Simulation summary

ordered W0.375Mo0.625 [P4/mmm] / r²SCAN+rVV10 (remark: doubtful) / DOS within ~0.2 eV of E_F: 0.440 states/eV per atom
RbLi2SbBr6 [R-3], -1.6% biaxial strain in the (0001) plane / vdW-DF-cx (remark: without LO-TO splitting) / highest Γ-point phonon frequency: 319 1/cm
3R-silver aluminum oxide, at 3 GPa / PBEsol (remark: without LO-TO splitting) / highest Γ-point phonon frequency: 710 1/cm; vs experimental value: AgAlO2 (3-layer polytype, R-3m) at ambient pressure: highest zone-centre phonon = 711 cm⁻¹ (powder, Raman)
Sn4SSe2Te [P4mm] / PBEsol / atomic volume: 27.2 Å³/atom